Relaxed structures from a DFT study of Li on Mo's site in MoSe2 (P63/mmc)

They can include metastable forms and reference structures, such as a clean host or a free molecule. Learned potentials proposed many of the starting structures, and made any amorphous part.

A periodic cell (LiMo37Se76, charge -1, atomic moments summing to 1.8 μB), relaxed in r2SCAN+rVV10:
114
Lattice="-11.5687 -8.5875 0 -13.2214 5.725 0 -6.6107 0 -13.0926" pbc="T T T"
Se -16.439 -7.673 -11.488
Se -24.75 -4.77 -11.484
Se -21.433 -4.789 -11.455
Se -14.918 -4.791 -11.458
Se -18.178 -4.656 -11.479
Se -26.388 -1.927 -11.486
Se -23.11 -1.909 -11.481
Se -13.246 -1.928 -11.484
Se -9.965 -1.938 -11.486
Se -19.837 -1.835 -11.486
Se -16.526 -1.842 -11.488
Se -24.81 0.94 -11.481
Se -11.615 0.933 -11.485
Se -8.353 0.905 -11.479
Se -21.491 0.988 -11.482
Se -18.188 1 -11.484
Se -14.869 0.963 -11.487
Se -16.478 3.798 -11.486
Se -19.834 3.875 -11.458
Li -18.167 -6.66 -9.818
Mo -14.815 -6.734 -9.822
Mo -26.4 -3.83 -9.82
Mo -23.103 -3.819 -9.818
Mo -13.242 -3.83 -9.82
Mo -19.802 -3.721 -9.818
Mo -16.547 -3.72 -9.819
Mo -24.762 -0.964 -9.819
Mo -11.607 -0.975 -9.819
Mo -8.348 -0.976 -9.818
Mo -21.486 -0.914 -9.819
Mo -18.182 -0.896 -9.82
Mo -14.87 -0.931 -9.82
Mo -9.97 1.849 -9.819
Mo -23.165 1.896 -9.819
Mo -19.839 1.946 -9.82
Mo -16.513 1.909 -9.82
Mo -13.231 1.914 -9.82
Mo -18.101 4.758 -9.82
Se -16.441 -7.672 -8.157
Se -21.432 -4.79 -8.182
Se -14.917 -4.792 -8.183
Se -11.589 -4.785 -8.158
Se -18.177 -4.654 -8.156
Se -26.39 -1.927 -8.153
Se -23.11 -1.909 -8.157
Se -13.246 -1.928 -8.155
Se -9.966 -1.939 -8.152
Se -19.837 -1.833 -8.153
Se -16.525 -1.841 -8.151
Se -11.616 0.933 -8.154
Se -8.351 0.906 -8.158
Se -21.491 0.988 -8.157
Se -18.187 1 -8.156
Se -14.869 0.963 -8.153
Se -16.478 3.798 -8.154
Se -13.183 3.816 -8.154
Se -19.831 3.875 -8.18
Se -18.177 -6.679 -4.94
Se -14.871 -6.68 -4.935
Se -11.568 -6.679 -4.925
Se -23.136 -3.815 -4.93
Se -19.832 -3.815 -4.936
Se -16.524 -3.816 -4.936
Se -13.221 -3.819 -4.93
Se -9.917 -3.817 -4.929
Se -21.486 -0.954 -4.929
Se -18.179 -0.954 -4.932
Se -14.872 -0.954 -4.931
Se -11.568 -0.954 -4.932
Se -8.263 -0.954 -4.937
Se -4.956 -0.954 -4.936
Se -19.833 1.91 -4.931
Se -16.526 1.909 -4.931
Se -13.221 1.91 -4.931
Se -9.916 1.909 -4.937
Se -14.874 4.773 -4.93
Mo -13.221 -7.632 -3.268
Mo -21.484 -4.769 -3.273
Mo -18.177 -4.769 -3.278
Mo -14.872 -4.771 -3.272
Mo -11.568 -4.769 -3.267
Mo -8.262 -4.77 -3.272
Mo -23.135 -1.908 -3.267
Mo -19.831 -1.907 -3.273
Mo -16.525 -1.909 -3.273
Mo -13.22 -1.909 -3.272
Mo -9.914 -1.907 -3.273
Mo -6.609 -1.906 -3.273
Mo -18.178 0.955 -3.273
Mo -14.873 0.955 -3.272
Mo -11.567 0.956 -3.273
Mo -8.262 0.955 -3.279
Mo -4.955 0.955 -3.277
Mo -16.526 3.818 -3.272
Mo -13.219 3.819 -3.272
Se -14.876 -6.68 -1.61
Se -11.568 -6.679 -1.605
Se -23.135 -3.817 -1.608
Se -19.83 -3.817 -1.615
Se -16.525 -3.819 -1.614
Se -13.222 -3.816 -1.608
Se -9.915 -3.815 -1.608
Se -6.611 -3.816 -1.613
Se -21.482 -0.954 -1.608
Se -18.178 -0.954 -1.614
Se -14.874 -0.955 -1.614
Se -11.568 -0.954 -1.614
Se -8.262 -0.952 -1.616
Se -4.958 -0.952 -1.614
Se -16.527 1.909 -1.613
Se -13.22 1.911 -1.613
Se -9.913 1.908 -1.616
Se -6.61 1.909 -1.619
Se -14.874 4.771 -1.609

A periodic cell (LiMo37Se76, charge +1), relaxed in r2SCAN+rVV10 with forces of up to 0.11 eV/Å left:
114
Lattice="-11.5687 -8.5875 0 -13.2214 5.725 0 -6.6107 0 -13.0926" pbc="T T T"
Se -16.429 -7.658 -11.507
Se -24.766 -4.772 -11.489
Se -21.458 -4.794 -11.456
Se -14.911 -4.782 -11.465
Se -18.217 -4.685 -11.489
Se -9.962 -1.954 -11.485
Se -26.385 -1.925 -11.484
Se -23.124 -1.913 -11.472
Se -19.852 -1.852 -11.481
Se -16.532 -1.88 -11.484
Se -13.233 -1.93 -11.489
Se -24.803 0.939 -11.474
Se -11.583 0.939 -11.481
Se -8.306 0.884 -11.487
Se -21.496 0.967 -11.475
Se -18.194 0.972 -11.491
Se -14.873 0.954 -11.496
Se -19.826 3.843 -11.472
Se -16.501 3.803 -11.487
Mo -8.324 -0.969 -9.855
Mo -14.839 -6.733 -9.85
Li -18.148 -6.637 -9.828
Mo -26.417 -3.831 -9.822
Mo -23.121 -3.825 -9.813
Mo -19.817 -3.753 -9.834
Mo -16.554 -3.758 -9.794
Mo -13.239 -3.832 -9.817
Mo -24.772 -0.959 -9.806
Mo -11.593 -0.971 -9.821
Mo -21.495 -0.933 -9.806
Mo -18.184 -0.924 -9.82
Mo -14.866 -0.946 -9.83
Mo -23.154 1.892 -9.807
Mo -19.841 1.927 -9.819
Mo -16.526 1.896 -9.831
Mo -13.233 1.911 -9.83
Mo -9.953 1.861 -9.779
Mo -18.123 4.753 -9.798
Se -16.485 -7.704 -8.156
Se -21.454 -4.777 -8.162
Se -14.906 -4.8 -8.175
Se -26.423 -1.927 -8.156
Se -19.834 -1.87 -8.15
Se -16.516 -1.851 -8.155
Se -13.24 -1.925 -8.157
Se -9.941 -1.918 -8.155
Se -11.626 0.934 -8.153
Se -18.187 0.977 -8.158
Se -14.875 0.954 -8.165
Se -16.487 3.777 -8.158
Se -13.204 3.808 -8.155
Se -19.844 3.85 -8.177
Se -11.587 -4.779 -8.144
Se -18.154 -4.671 -8.133
Se -23.127 -1.917 -8.143
Se -8.346 0.946 -8.146
Se -21.488 0.972 -8.145
Se -18.177 -6.678 -4.934
Se -14.872 -6.68 -4.932
Se -11.568 -6.679 -4.93
Se -23.135 -3.816 -4.931
Se -19.829 -3.815 -4.932
Se -16.525 -3.815 -4.933
Se -13.222 -3.818 -4.931
Se -9.916 -3.815 -4.932
Se -21.483 -0.954 -4.931
Se -18.177 -0.954 -4.931
Se -14.873 -0.954 -4.931
Se -11.568 -0.952 -4.931
Se -8.262 -0.952 -4.932
Se -4.956 -0.954 -4.933
Se -19.832 1.912 -4.931
Se -16.526 1.91 -4.931
Se -13.22 1.91 -4.93
Se -9.915 1.908 -4.934
Se -14.874 4.772 -4.93
Mo -13.221 -7.633 -3.271
Mo -21.483 -4.77 -3.273
Mo -18.176 -4.769 -3.274
Mo -14.873 -4.771 -3.273
Mo -11.568 -4.769 -3.272
Mo -8.263 -4.77 -3.273
Mo -23.135 -1.907 -3.271
Mo -19.831 -1.907 -3.273
Mo -16.525 -1.908 -3.272
Mo -13.221 -1.908 -3.273
Mo -9.915 -1.907 -3.273
Mo -6.61 -1.907 -3.272
Mo -18.178 0.955 -3.272
Mo -14.873 0.956 -3.272
Mo -11.567 0.956 -3.272
Mo -8.262 0.956 -3.274
Mo -4.956 0.955 -3.274
Mo -16.526 3.818 -3.272
Mo -13.22 3.819 -3.273
Se -14.873 -6.679 -1.613
Se -11.567 -6.678 -1.612
Se -23.135 -3.815 -1.614
Se -19.83 -3.816 -1.615
Se -16.523 -3.817 -1.614
Se -13.221 -3.815 -1.612
Se -9.916 -3.815 -1.613
Se -6.612 -3.817 -1.614
Se -21.482 -0.953 -1.612
Se -18.178 -0.954 -1.614
Se -14.872 -0.954 -1.614
Se -11.568 -0.954 -1.614
Se -8.263 -0.952 -1.614
Se -4.956 -0.953 -1.614
Se -16.526 1.909 -1.613
Se -13.22 1.911 -1.614
Se -9.914 1.91 -1.614
Se -6.608 1.909 -1.616
Se -14.874 4.772 -1.611

A periodic cell (LiMo37Se76, charge -2, atomic moments summing to 2.6 μB), relaxed in r2SCAN+rVV10:
114
Lattice="-11.5687 -8.5875 0 -13.2214 5.725 0 -6.6107 0 -13.0926" pbc="T T T"
Se -16.463 -7.664 -11.487
Se -24.756 -4.778 -11.481
Se -21.442 -4.788 -11.456
Se -14.913 -4.793 -11.455
Se -18.181 -4.693 -11.487
Se -26.396 -1.93 -11.488
Se -23.111 -1.909 -11.479
Se -19.831 -1.852 -11.488
Se -16.53 -1.86 -11.489
Se -13.244 -1.926 -11.481
Se -9.956 -1.93 -11.487
Se -24.807 0.941 -11.479
Se -11.601 0.933 -11.488
Se -8.316 0.923 -11.483
Se -21.49 0.982 -11.479
Se -18.183 0.991 -11.481
Se -14.87 0.958 -11.486
Se -16.483 3.801 -11.489
Se -19.833 3.865 -11.457
Li -18.162 -6.664 -9.816
Mo -14.811 -6.733 -9.82
Mo -26.406 -3.832 -9.82
Mo -23.112 -3.819 -9.819
Mo -13.238 -3.83 -9.819
Mo -19.815 -3.731 -9.82
Mo -16.543 -3.733 -9.819
Mo -24.765 -0.966 -9.819
Mo -11.598 -0.971 -9.819
Mo -8.338 -0.977 -9.82
Mo -21.481 -0.921 -9.819
Mo -18.18 -0.911 -9.82
Mo -14.875 -0.937 -9.82
Mo -23.163 1.9 -9.819
Mo -19.837 1.935 -9.819
Mo -16.51 1.908 -9.82
Mo -13.227 1.903 -9.82
Mo -9.971 1.861 -9.818
Mo -18.102 4.748 -9.819
Se -16.464 -7.667 -8.154
Se -21.442 -4.787 -8.182
Se -14.913 -4.794 -8.184
Se -11.586 -4.784 -8.159
Se -18.179 -4.692 -8.151
Se -26.396 -1.93 -8.151
Se -23.111 -1.91 -8.159
Se -19.83 -1.852 -8.151
Se -16.529 -1.86 -8.151
Se -13.244 -1.926 -8.159
Se -9.955 -1.929 -8.152
Se -11.602 0.933 -8.151
Se -8.318 0.925 -8.153
Se -21.489 0.982 -8.159
Se -18.182 0.991 -8.159
Se -14.87 0.958 -8.155
Se -16.482 3.801 -8.15
Se -13.187 3.809 -8.158
Se -19.833 3.865 -8.182
Se -18.178 -6.679 -4.94
Se -14.873 -6.68 -4.937
Se -11.568 -6.679 -4.928
Se -23.136 -3.815 -4.932
Se -19.833 -3.817 -4.937
Se -16.526 -3.817 -4.938
Se -13.221 -3.818 -4.932
Se -9.917 -3.817 -4.931
Se -21.486 -0.955 -4.932
Se -18.179 -0.954 -4.933
Se -14.872 -0.955 -4.932
Se -11.568 -0.955 -4.933
Se -8.263 -0.953 -4.939
Se -4.958 -0.953 -4.937
Se -19.832 1.91 -4.933
Se -16.526 1.91 -4.932
Se -13.221 1.91 -4.933
Se -9.914 1.91 -4.938
Se -14.874 4.773 -4.932
Mo -13.222 -7.632 -3.269
Mo -21.485 -4.769 -3.271
Mo -18.178 -4.769 -3.278
Mo -14.873 -4.771 -3.273
Mo -11.568 -4.769 -3.268
Mo -8.263 -4.771 -3.274
Mo -23.135 -1.908 -3.268
Mo -19.832 -1.908 -3.273
Mo -16.526 -1.91 -3.274
Mo -13.22 -1.91 -3.271
Mo -9.914 -1.908 -3.273
Mo -6.61 -1.907 -3.273
Mo -18.179 0.955 -3.273
Mo -14.873 0.955 -3.272
Mo -11.567 0.956 -3.274
Mo -8.262 0.954 -3.278
Mo -4.955 0.955 -3.276
Mo -16.526 3.819 -3.273
Mo -13.22 3.819 -3.273
Se -14.874 -6.679 -1.609
Se -11.568 -6.679 -1.606
Se -23.137 -3.815 -1.607
Se -19.83 -3.817 -1.614
Se -16.526 -3.818 -1.613
Se -13.221 -3.818 -1.608
Se -9.915 -3.816 -1.609
Se -6.612 -3.817 -1.613
Se -21.484 -0.954 -1.608
Se -18.178 -0.954 -1.613
Se -14.874 -0.954 -1.613
Se -11.567 -0.953 -1.613
Se -8.262 -0.953 -1.614
Se -4.957 -0.952 -1.613
Se -16.526 1.91 -1.613
Se -13.219 1.911 -1.612
Se -9.914 1.908 -1.615
Se -6.61 1.909 -1.618
Se -14.873 4.773 -1.608

A periodic cell (LiMo37Se76, atomic moments summing to 2.4 μB), relaxed in r2SCAN+rVV10:
114
Lattice="-11.5687 -8.5875 0 -13.2214 5.725 0 -6.6107 0 -13.0926" pbc="T T T"
Se -16.477 -7.711 -11.476
Se -24.767 -4.779 -11.482
Se -21.465 -4.77 -11.468
Se -14.933 -4.801 -11.453
Se -18.206 -4.65 -11.484
Se -26.416 -1.935 -11.482
Se -23.135 -1.906 -11.482
Se -16.526 -1.852 -11.485
Se -13.234 -1.925 -11.48
Se -9.944 -1.922 -11.496
Se -19.85 -1.837 -11.489
Se -24.814 0.948 -11.479
Se -11.572 0.937 -11.488
Se -21.503 0.974 -11.482
Se -18.182 0.977 -11.485
Se -14.858 0.957 -11.484
Se -19.83 3.821 -11.47
Se -16.483 3.779 -11.496
Se -8.255 0.936 -11.441
Mo -14.849 -6.75 -9.819
Li -18.085 -6.587 -9.82
Mo -26.42 -3.84 -9.819
Mo -23.126 -3.815 -9.819
Mo -13.25 -3.832 -9.82
Mo -19.84 -3.718 -9.819
Mo -16.577 -3.733 -9.819
Mo -24.785 -0.959 -9.819
Mo -11.578 -0.966 -9.819
Mo -8.307 -1.007 -9.819
Mo -21.504 -0.921 -9.82
Mo -18.184 -0.913 -9.819
Mo -14.864 -0.939 -9.819
Mo -23.162 1.91 -9.819
Mo -19.84 1.913 -9.819
Mo -16.511 1.897 -9.819
Mo -13.21 1.904 -9.819
Mo -9.95 1.898 -9.82
Mo -18.114 4.702 -9.819
Se -16.477 -7.712 -8.161
Se -21.465 -4.77 -8.171
Se -14.932 -4.801 -8.186
Se -11.592 -4.777 -8.16
Se -18.206 -4.652 -8.156
Se -26.415 -1.934 -8.156
Se -23.135 -1.906 -8.157
Se -16.526 -1.852 -8.153
Se -13.234 -1.925 -8.158
Se -11.572 0.937 -8.151
Se -8.254 0.937 -8.199
Se -21.503 0.974 -8.157
Se -18.182 0.978 -8.154
Se -14.858 0.957 -8.155
Se -19.83 3.821 -8.168
Se -13.198 3.809 -8.156
Se -9.944 -1.921 -8.143
Se -19.851 -1.837 -8.149
Se -16.482 3.779 -8.142
Se -18.176 -6.677 -4.934
Se -14.872 -6.679 -4.934
Se -11.567 -6.677 -4.931
Se -23.135 -3.815 -4.932
Se -19.831 -3.814 -4.934
Se -16.526 -3.815 -4.935
Se -13.223 -3.817 -4.933
Se -9.916 -3.815 -4.931
Se -21.485 -0.953 -4.931
Se -18.178 -0.953 -4.931
Se -14.873 -0.953 -4.932
Se -11.568 -0.953 -4.932
Se -8.261 -0.952 -4.934
Se -4.956 -0.955 -4.933
Se -19.832 1.909 -4.931
Se -16.526 1.91 -4.931
Se -13.22 1.91 -4.932
Se -9.912 1.909 -4.935
Se -14.872 4.772 -4.931
Mo -13.219 -7.631 -3.273
Mo -21.483 -4.769 -3.274
Mo -18.177 -4.769 -3.274
Mo -14.873 -4.77 -3.273
Mo -11.568 -4.768 -3.271
Mo -8.263 -4.77 -3.272
Mo -23.136 -1.907 -3.271
Mo -19.831 -1.906 -3.273
Mo -16.525 -1.908 -3.272
Mo -13.22 -1.908 -3.273
Mo -9.913 -1.906 -3.274
Mo -6.609 -1.908 -3.273
Mo -18.178 0.956 -3.272
Mo -14.872 0.955 -3.273
Mo -11.566 0.956 -3.273
Mo -8.26 0.956 -3.274
Mo -4.955 0.955 -3.274
Mo -16.525 3.818 -3.272
Mo -13.219 3.819 -3.273
Se -14.871 -6.679 -1.613
Se -11.567 -6.676 -1.612
Se -23.135 -3.816 -1.612
Se -19.831 -3.815 -1.614
Se -16.525 -3.816 -1.614
Se -13.221 -3.815 -1.612
Se -9.916 -3.814 -1.611
Se -6.612 -3.817 -1.613
Se -21.484 -0.954 -1.61
Se -18.179 -0.953 -1.613
Se -14.873 -0.953 -1.614
Se -11.567 -0.953 -1.615
Se -8.262 -0.953 -1.614
Se -4.957 -0.953 -1.614
Se -16.526 1.909 -1.613
Se -13.219 1.91 -1.614
Se -9.913 1.909 -1.616
Se -6.608 1.91 -1.615
Se -14.872 4.774 -1.612

A periodic cell (LiMo37Se76, charge -4, atomic moments summing to 0.8 μB), relaxed in r2SCAN+rVV10:
114
Lattice="-11.5687 -8.5875 0 -13.2214 5.725 0 -6.6107 0 -13.0926" pbc="T T T"
Se -16.457 -7.652 -11.462
Se -24.739 -4.769 -11.477
Se -21.422 -4.781 -11.452
Se -14.908 -4.784 -11.452
Se -18.169 -4.668 -11.473
Se -26.387 -1.919 -11.486
Se -23.096 -1.9 -11.477
Se -13.243 -1.918 -11.476
Se -9.957 -1.922 -11.49
Se -19.82 -1.829 -11.489
Se -16.523 -1.84 -11.49
Se -24.802 0.947 -11.476
Se -11.597 0.937 -11.49
Se -8.32 0.925 -11.468
Se -21.482 1.003 -11.476
Se -18.172 1.014 -11.478
Se -14.862 0.972 -11.484
Se -16.468 3.818 -11.49
Se -19.822 3.886 -11.451
Mo -14.787 -6.712 -9.815
Li -18.169 -6.635 -9.818
Mo -26.388 -3.823 -9.817
Mo -23.092 -3.81 -9.818
Mo -13.236 -3.825 -9.817
Mo -19.811 -3.7 -9.82
Mo -16.519 -3.707 -9.818
Mo -24.752 -0.965 -9.817
Mo -11.597 -0.965 -9.817
Mo -8.341 -0.986 -9.818
Mo -21.466 -0.9 -9.818
Mo -18.169 -0.886 -9.818
Mo -14.875 -0.919 -9.817
Mo -23.165 1.916 -9.817
Mo -16.493 1.93 -9.817
Mo -13.218 1.906 -9.817
Mo -9.979 1.87 -9.818
Mo -19.827 1.958 -9.817
Mo -18.085 4.745 -9.815
Se -16.448 -7.657 -8.159
Se -21.421 -4.781 -8.185
Se -14.908 -4.782 -8.18
Se -11.58 -4.778 -8.158
Se -18.169 -4.674 -8.17
Se -23.095 -1.901 -8.159
Se -13.243 -1.918 -8.158
Se -8.315 0.929 -8.172
Se -21.482 1.002 -8.159
Se -18.173 1.013 -8.157
Se -13.169 3.818 -8.158
Se -19.824 3.886 -8.182
Se -26.384 -1.92 -8.147
Se -9.956 -1.922 -8.144
Se -19.82 -1.831 -8.148
Se -16.524 -1.841 -8.145
Se -11.595 0.938 -8.145
Se -14.862 0.972 -8.15
Se -16.466 3.817 -8.143
Se -18.177 -6.679 -4.945
Se -14.871 -6.68 -4.94
Se -11.567 -6.678 -4.926
Se -23.137 -3.813 -4.932
Se -19.832 -3.816 -4.941
Se -16.526 -3.818 -4.942
Se -13.219 -3.819 -4.932
Se -9.917 -3.819 -4.93
Se -21.487 -0.954 -4.93
Se -18.181 -0.955 -4.935
Se -14.871 -0.955 -4.932
Se -11.568 -0.956 -4.934
Se -8.264 -0.953 -4.943
Se -4.955 -0.951 -4.942
Se -19.833 1.908 -4.935
Se -16.527 1.91 -4.933
Se -13.22 1.912 -4.932
Se -9.914 1.909 -4.943
Se -14.872 4.775 -4.932
Mo -13.224 -7.632 -3.266
Mo -21.485 -4.77 -3.271
Mo -18.178 -4.769 -3.279
Mo -14.873 -4.772 -3.271
Mo -11.569 -4.769 -3.263
Mo -8.264 -4.771 -3.27
Mo -23.135 -1.909 -3.263
Mo -19.834 -1.909 -3.271
Mo -16.526 -1.911 -3.274
Mo -13.22 -1.911 -3.269
Mo -9.913 -1.909 -3.272
Mo -6.61 -1.907 -3.274
Mo -18.18 0.955 -3.272
Mo -14.873 0.955 -3.271
Mo -11.567 0.956 -3.274
Mo -8.264 0.954 -3.28
Mo -4.953 0.955 -3.277
Mo -16.526 3.82 -3.272
Mo -13.22 3.82 -3.269
Se -14.875 -6.68 -1.604
Se -11.57 -6.679 -1.598
Se -23.135 -3.815 -1.6
Se -19.83 -3.818 -1.61
Se -16.527 -3.819 -1.611
Se -13.221 -3.818 -1.601
Se -9.916 -3.815 -1.601
Se -6.61 -3.815 -1.608
Se -21.484 -0.956 -1.6
Se -18.179 -0.955 -1.611
Se -14.875 -0.955 -1.611
Se -11.566 -0.953 -1.609
Se -8.26 -0.951 -1.614
Se -4.958 -0.951 -1.611
Se -16.526 1.91 -1.61
Se -13.219 1.909 -1.608
Se -9.913 1.908 -1.613
Se -6.609 1.909 -1.618
Se -14.875 4.774 -1.602

A periodic cell (LiMo37Se76, charge +1), relaxed in r2SCAN+rVV10 with forces of up to 0.20 eV/Å left:
114
Lattice="-11.5687 -8.5875 0 -13.2214 5.725 0 -6.6107 0 -13.0926" pbc="T T T"
Se -16.447 -7.606 -11.514
Se -21.461 -4.755 -11.462
Se -24.776 -4.726 -11.503
Se -18.223 -4.651 -11.491
Se -14.922 -4.739 -11.482
Se -26.393 -1.884 -11.498
Se -23.133 -1.872 -11.483
Se -13.245 -1.888 -11.503
Se -9.972 -1.917 -11.492
Se -19.86 -1.813 -11.49
Se -16.545 -1.836 -11.498
Se -8.331 0.923 -11.488
Se -24.812 0.977 -11.486
Se -21.506 1.007 -11.485
Se -18.211 1.018 -11.504
Se -14.889 0.999 -11.513
Se -11.601 0.98 -11.495
Se -19.844 3.893 -11.477
Se -16.521 3.851 -11.502
Mo -14.851 -6.692 -9.869
Mo -8.344 -0.931 -9.853
Li -18.215 -6.571 -9.756
Mo -26.431 -3.789 -9.837
Mo -23.13 -3.783 -9.824
Mo -13.251 -3.794 -9.833
Mo -19.82 -3.713 -9.838
Mo -16.56 -3.713 -9.81
Mo -24.784 -0.921 -9.819
Mo -21.504 -0.893 -9.817
Mo -18.196 -0.878 -9.832
Mo -14.881 -0.9 -9.846
Mo -11.608 -0.931 -9.834
Mo -23.166 1.929 -9.817
Mo -16.542 1.942 -9.847
Mo -9.973 1.898 -9.791
Mo -19.853 1.97 -9.829
Mo -13.248 1.955 -9.846
Mo -18.14 4.804 -9.803
Se -16.488 -7.659 -8.158
Se -14.915 -4.757 -8.192
Se -21.464 -4.74 -8.171
Se -11.601 -4.741 -8.158
Se -26.436 -1.888 -8.169
Se -23.137 -1.876 -8.154
Se -13.255 -1.884 -8.174
Se -9.96 -1.885 -8.164
Se -19.841 -1.823 -8.16
Se -16.526 -1.806 -8.171
Se -6.635 -1.832 -8.181
Se -21.497 1.011 -8.154
Se -18.198 1.022 -8.169
Se -14.889 1 -8.182
Se -11.651 0.974 -8.167
Se -16.5 3.821 -8.172
Se -13.217 3.851 -8.17
Se -18.162 -4.623 -8.136
Se -8.393 0.963 -8.134
Se -18.178 -6.678 -4.944
Se -14.873 -6.679 -4.941
Se -11.569 -6.678 -4.939
Se -23.135 -3.815 -4.941
Se -19.831 -3.815 -4.941
Se -16.523 -3.815 -4.942
Se -13.222 -3.817 -4.94
Se -9.916 -3.815 -4.94
Se -21.484 -0.953 -4.941
Se -18.177 -0.954 -4.941
Se -14.873 -0.953 -4.94
Se -11.569 -0.951 -4.94
Se -8.263 -0.953 -4.942
Se -4.956 -0.954 -4.944
Se -19.831 1.912 -4.94
Se -16.526 1.911 -4.941
Se -13.221 1.912 -4.939
Se -9.917 1.91 -4.943
Se -14.874 4.772 -4.94
Mo -13.22 -7.632 -3.281
Mo -21.485 -4.768 -3.282
Mo -18.176 -4.77 -3.283
Mo -14.872 -4.77 -3.281
Mo -11.569 -4.769 -3.281
Mo -8.262 -4.77 -3.283
Mo -23.135 -1.906 -3.282
Mo -19.83 -1.906 -3.283
Mo -16.524 -1.907 -3.281
Mo -13.221 -1.907 -3.282
Mo -9.915 -1.906 -3.282
Mo -6.609 -1.906 -3.282
Mo -18.177 0.956 -3.283
Mo -14.874 0.956 -3.282
Mo -11.568 0.958 -3.281
Mo -8.263 0.956 -3.284
Mo -4.956 0.955 -3.284
Mo -16.525 3.818 -3.282
Mo -13.22 3.82 -3.282
Se -14.873 -6.679 -1.622
Se -11.568 -6.678 -1.622
Se -23.136 -3.813 -1.623
Se -19.83 -3.814 -1.626
Se -16.523 -3.817 -1.623
Se -13.221 -3.815 -1.62
Se -9.916 -3.815 -1.623
Se -6.612 -3.817 -1.625
Se -21.483 -0.953 -1.622
Se -18.178 -0.953 -1.624
Se -14.873 -0.953 -1.623
Se -11.569 -0.953 -1.624
Se -8.263 -0.952 -1.624
Se -4.956 -0.952 -1.624
Se -16.527 1.91 -1.624
Se -13.222 1.913 -1.623
Se -9.915 1.911 -1.624
Se -6.61 1.909 -1.625
Se -14.875 4.773 -1.62

A periodic cell (LiMo17Se36, net moment 3 μB), relaxed in HSE06:
54
Lattice="9.916 0 0 4.958 8.5875 0 0 0 13.0926" pbc="T T T"
Se 1.715 0.878 1.629
Se 4.986 0.95 1.626
Se 6.618 3.819 1.643
Se 9.898 3.932 1.622
Se 4.964 6.669 1.641
Se 8.29 6.7 1.607
Se 11.574 6.717 1.614
Se 8.304 0.962 1.668
Se 3.259 3.794 1.661
Mo 3.329 1.844 3.273
Mo 6.604 1.914 3.272
Li 10.042 2.008 3.272
Mo 4.942 4.754 3.273
Mo 8.258 4.84 3.273
Mo 11.518 4.844 3.272
Mo 6.661 7.579 3.272
Mo 9.938 7.647 3.273
Mo 13.215 7.603 3.273
Se 1.718 0.878 4.918
Se 4.988 0.949 4.92
Se 8.306 0.96 4.877
Se 3.26 3.793 4.884
Se 6.618 3.818 4.903
Se 9.898 3.931 4.923
Se 4.964 6.669 4.904
Se 8.29 6.7 4.938
Se 11.575 6.715 4.931
Se 3.316 1.913 8.182
Se 6.623 1.913 8.182
Se 9.928 1.915 8.183
Se 4.967 4.776 8.184
Se 8.274 4.777 8.182
Se 11.579 4.777 8.181
Se 6.621 7.638 8.184
Se 9.928 7.641 8.185
Se 13.234 7.641 8.182
Mo 1.668 0.963 9.819
Mo 4.973 0.966 9.819
Mo 8.28 0.965 9.819
Mo 3.318 3.825 9.819
Mo 6.626 3.826 9.818
Mo 9.93 3.828 9.818
Mo 4.972 6.689 9.819
Mo 8.277 6.688 9.819
Mo 11.585 6.689 9.819
Se 3.316 1.913 11.456
Se 6.624 1.914 11.455
Se 9.928 1.916 11.454
Se 4.967 4.775 11.454
Se 8.274 4.777 11.454
Se 11.579 4.778 11.455
Se 6.621 7.638 11.455
Se 9.928 7.64 11.453
Se 13.233 7.641 11.455

A periodic cell (LiMo17Se36, charge -1, net moment 2 μB), relaxed in HSE06:
54
Lattice="9.916 0 0 4.958 8.5875 0 0 0 13.0926" pbc="T T T"
Se 1.723 0.898 1.615
Se 4.993 0.949 1.634
Se 8.254 0.933 1.616
Se 9.894 3.909 1.629
Se 4.957 6.681 1.641
Se 8.278 6.695 1.607
Se 11.563 6.702 1.62
Se 3.26 3.796 1.656
Se 6.619 3.803 1.654
Mo 3.325 1.839 3.257
Mo 6.596 1.892 3.287
Li 9.966 1.944 3.273
Mo 4.941 4.758 3.27
Mo 8.26 4.835 3.272
Mo 11.514 4.837 3.275
Mo 6.659 7.593 3.271
Mo 9.924 7.638 3.27
Mo 13.195 7.619 3.257
Se 1.707 0.891 4.915
Se 4.963 0.946 4.908
Se 8.242 0.946 4.924
Se 3.259 3.79 4.877
Se 6.613 3.814 4.902
Se 9.911 3.916 4.92
Se 4.949 6.687 4.889
Se 8.281 6.691 4.934
Se 11.575 6.715 4.915
Se 3.304 1.907 8.178
Se 6.611 1.906 8.175
Se 9.916 1.908 8.179
Se 4.955 4.77 8.18
Se 8.264 4.771 8.177
Se 11.567 4.771 8.177
Se 6.609 7.633 8.178
Se 9.916 7.634 8.181
Se 13.221 7.635 8.178
Mo 1.658 0.956 9.816
Mo 4.962 0.96 9.816
Mo 8.266 0.957 9.816
Mo 3.306 3.818 9.816
Mo 6.615 3.818 9.814
Mo 9.919 3.823 9.816
Mo 4.96 6.684 9.817
Mo 8.264 6.682 9.816
Mo 11.575 6.682 9.816
Se 3.304 1.906 11.456
Se 6.612 1.907 11.454
Se 9.916 1.909 11.453
Se 4.957 4.768 11.451
Se 8.262 4.77 11.453
Se 11.567 4.771 11.454
Se 6.61 7.634 11.455
Se 9.916 7.634 11.451
Se 13.22 7.635 11.456
